Simulation summary

[r²SCAN] Ba2PtPdSi4 [Amm2]: average volume per atom = 22 Å³ per atom
[GGA-PBEsol] D022 VPt3 [I4/mmm, no. 139], +1.2% biaxial strain in the (001) plane: average volume per atom = 15 Å³ per atom [expt.: unstrained VPt3 (I4/mmm): volume = 14.58 Å³/atom (diffraction)]
[GGA-PBEsol] TaCu [Pm-3m]: calculated E_gap = 0.0 eV
[PBEsol+SOC] IrPtNiGa [P4/nmm, no. 129]: magnetization M = 0.2 μ_B/atom
[DFT-LDA] HgZn5Te6 [P3m1]: conduction-band effective mass = 0.05 m_e
[r²SCAN] ScTi3Si2 [Fmm2]: ΔEf = -0.6 eV/atom
[GGA-PBEsol] Ti4Mo3 [I4/mmm]: density of electronic states g(E) within roughly 0.2 eV on either side of the Fermi level = 1.452 states/eV per atom
[rVV10] C6H4BrNO [P21] (remark: doubtful): conduction-band effective mass = 2.80 m_e
[optB88-vdW] BaSe2Mo2O11 [Cmc21, no. 36], +2.25% biaxial strain in the (010) plane: conduction-band effective mass = 2.23 m_e
[rVV10] VSn2S4Se2 [Cm, no. 8], spins alternating (010) planes: average volume per atom = 24 Å³ per atom
[GGA-PBEsol] NbCrN [P4/nmm], +1.6% biaxial strain in the (100) plane: density of electronic states g(E) within roughly 0.2 eV on either side of the Fermi level = 0.374 states/eV per atom, energy relative to the unstrained structure = 8.917 meV per atom, mean biaxial stress (tension positive) = 8.337 GPa
[r²SCAN] K3AlF6 [Fm-3m], started as Fm-3m: ΔEf = -3.4 eV/atom [expt.: K3AlF6 (tetragonal, I41/a): formation enthalpy = -3326.3 kJ/mol (298 K)]